GGA-PBE run on IrPt2TiSi4 (Pm) finished: calculated density = 10.06 g/cc, mean nearest-neighbour distance = 2.454 angstrom, cell parameter a = 5.531 angstrom, lattice constant b = 3.557 angstrom, c = 6.227 angstrom, β angle of the conventional unit cell = 90.51 degrees
GGA-PBEsol run on In4FeMnO8 (F-43m), (001)-plane biaxial strain: +2% (remark: not the ground state) finished: calculated density = 6.289 g/cc, mean nearest-neighbour distance = 2.088 angstrom, shortest Fe–neighbor distance in the first coordination shell = 2.036 angstrom, longest Fe–X distance (X = first-shell neighbor) = 2.036 angstrom, εzz (z normal to the (001) plane) = -2.473 %
PBE+D3(BJ) run on GaLiSSe (P-6m2) finished: calculated density = 3.529 g/cc, mean nearest-neighbour distance = 2.372 angstrom, cell parameter a = 3.533 angstrom
GGA-PBE run on Ga2NP (P3m1) finished: calculated density = 4.757 g/cc, mean nearest-neighbour distance = 2.105 angstrom, cell parameter a = 3.562 angstrom, c = 11.72 angstrom, mean bond length between the P site and its 4 nearest neighbours = 2.298 angstrom
r²SCAN run on MoNb (Pm-3m) finished: calculated density = 9.399 g/cc, mean nearest-neighbour distance = 2.788 angstrom, cell parameter a = 3.219 angstrom, mean bond length between the Nb site and its 8 nearest neighbours = 2.788 angstrom
GGA-PBE run on Pb2HfRuO6 (C2/m) finished: calculated density = 9.826 g/cc, mean nearest-neighbour distance = 2.139 angstrom, cell parameter a = 9.910 angstrom, lattice constant b = 5.733 angstrom, c = 5.766 angstrom, β angle of the conventional unit cell = 125.4 degrees
GGA-PBE run on Pb3Si2C3 (Amm2) finished: calculated density = 7.020 g/cc, mean nearest-neighbour distance = 2.064 angstrom, cell parameter a = 3.518 angstrom, lattice constant b = 6.387 angstrom, c = 15.03 angstrom, mean bond length between the Pb site and its 2 nearest neighbours = 2.419 angstrom
LDA run on Mn3FePt12 (P4/mmm) finished: calculated density = 18.71 g/cc, mean nearest-neighbour distance = 2.712 angstrom, cell parameter a = 3.844 angstrom, c = 15.39 angstrom, mean bond length between the Pt site and its 12 nearest neighbours = 2.719 angstrom
GGA-PBE run on Mn2Pt2GaBi (R3m), spins alternating (0001) planes finished: calculated density = 10.75 g/cc, mean nearest-neighbour distance = 2.600 angstrom
GGA-PBEsol run on NiHfSi (F-43m), +2.25% [001] uniaxial strain finished: calculated density = 9.245 g/cc, mean nearest-neighbour distance = 2.492 angstrom, shortest Hf–neighbor distance in the first coordination shell = 2.492 angstrom, longest Hf–X distance (X = first-shell neighbor) = 2.492 angstrom, ⟨ε⊥⟩ = -0.575 %
GGA-PBEsol run on Hg6S3SeTe2 (P3m1) finished: calculated density = 7.791 g/cc, mean nearest-neighbour distance = 2.610 angstrom, cell parameter a = 4.337 angstrom, c = 21.38 angstrom, mean bond length between the Hg site and its 4 nearest neighbours = 2.666 angstrom
GGA-PBEsol run on ThCr2Si2-type Pd2BaAs2 (I4/mmm), input structure in space group I4/mmm finished: calculated density = 8.056 g/cc, mean nearest-neighbour distance = 2.725 angstrom, cell parameter a = 4.446 angstrom, c = 10.43 angstrom, minimum distance from Pd to any other atom = 2.550 angstrom [experiment: a = 4.489, c = 10.322 Å (ThCr2Si2-type tetragonal, single crystal, 300 K, powder X-ray diffraction)]
GGA-PBEsol run on Zn2Mg2Se3Te (Pm) finished: calculated density = 4.399 g/cc, mean nearest-neighbour distance = 2.494 angstrom, cell parameter a = 6.813 angstrom, lattice constant b = 4.176 angstrom, c = 7.218 angstrom, β angle of the conventional unit cell = 90.00 degrees
GGA-PBE run on TaHf (P4/mmm) finished: calculated density = 14.66 g/cc, mean nearest-neighbour distance = 2.960 angstrom, cell parameter a = 2.960 angstrom, c = 4.648 angstrom, mean bond length between the Hf site and its 12 nearest neighbours = 3.071 angstrom
GGA-PBE run on Co4PdPt (R-3m) (remark: doubtful) finished: calculated density = 10.70 g/cc, mean nearest-neighbour distance = 2.307 angstrom, cell parameter a = 4.368 angstrom, c = 15.13 angstrom, mean bond length between the Co site and its 8 nearest neighbours = 2.531 angstrom
r2SCAN+D3(BJ) run on SnSTe (P63mc) finished: calculated density = 5.856 g/cc, mean nearest-neighbour distance = 2.780 angstrom, cell parameter a = 3.745 angstrom, c = 13.00 angstrom, mean bond length between the Sn site and its 6 nearest neighbours = 2.842 angstrom
GGA-PBEsol run on Cu3Au-type Pt3Ti finished: calculated density = 17.75 g/cc, mean nearest-neighbour distance = 2.756 angstrom, cell parameter a = 3.898 angstrom, mean bond length between the Ti site and its 12 nearest neighbours = 2.756 angstrom [experiment: a = 3.898 Å (L1_2, 298 K)]
GGA-PBEsol run on VNb2CN2 (P-6m2) finished: calculated density = 7.567 g/cc, mean nearest-neighbour distance = 2.150 angstrom, cell parameter a = 2.902 angstrom, c = 8.328 angstrom, mean bond length between the V site and its 6 nearest neighbours = 2.100 angstrom
rVV10 run on ScGe2SbSe5 (P3m1) finished: calculated density = 5.188 g/cc, mean nearest-neighbour distance = 2.775 angstrom, cell parameter a = 4.022 angstrom, c = 16.15 angstrom, mean radius of the first coordination shell around the selenium site = 2.833 angstrom
GGA-PBEsol run on AlYSc2O6 (P-6m2) finished: calculated density = 4.116 g/cc, mean nearest-neighbour distance = 2.015 angstrom, cell parameter a = 3.460 angstrom, c = 11.74 angstrom, mean bond length between the Y site and its 5 nearest neighbours = 2.103 angstrom
GGA-PBE run on GaInSb2 (P3m1) finished: calculated density = 5.342 g/cc, mean nearest-neighbour distance = 2.759 angstrom, cell parameter a = 4.534 angstrom, c = 14.94 angstrom, mean bond length between the Sb site and its 4 nearest neighbours = 2.787 angstrom
GGA-PBEsol run on WRuO5 (I4mm) finished: calculated density = 5.133 g/cc, mean nearest-neighbour distance = 1.852 angstrom, cell parameter a = 5.220 angstrom, mean bond length between the Ru site and its 5 nearest neighbours = 1.884 angstrom
GGA-PBEsol run on ZrHfSrCaO6 (F-43m) finished: calculated density = 5.936 g/cc, mean nearest-neighbour distance = 2.217 angstrom, cell parameter a = 8.204 angstrom, mean bond length between the Ca site and its 12 nearest neighbours = 2.900 angstrom
GGA-PBEsol run on Pt2Co2SiGe (P3m1) finished: calculated density = 12.60 g/cc, mean nearest-neighbour distance = 2.360 angstrom, cell parameter a = 3.927 angstrom, c = 6.009 angstrom, mean radius of the first coordination shell around the platinum site = 2.793 angstrom